Simulation summary

When stannite-type CZGeSe (+1% equibiaxial strain in (001)) is calculated with DFT (r2SCAN), the volume is 21.9 Å³ per atom. In experiments on unstrained Cu2ZnGeSe4 (I-42m), the volume is 21.73 Å³/atom (diffraction).

When the Ba-Sr-Au-Zn compound BaSrAuZn (R3m) is calculated with hybrid DFT (HSE06), the density of states within about 0.2 eV of the Fermi level is 0.715 states/eV per atom and the mean Fermi velocity is 4.722 10⁵ m/s.

When the Ta-Ag-Al compound TaAgAl (I4mm) is calculated with DFT (r2SCAN), the density is 10.53 g/cm³, the mean distance to the nearest neighbour is 2.827 Å, the lattice constant a is 2.828 Å, the lattice constant c is 12.46 Å and the mean distance from the Ag site to its 12 nearest neighbours is 2.882 Å.

When ReMo2S5Te (Cm) is calculated with r2SCAN+D3(BJ), the energy of formation is -0.74 eV per atom.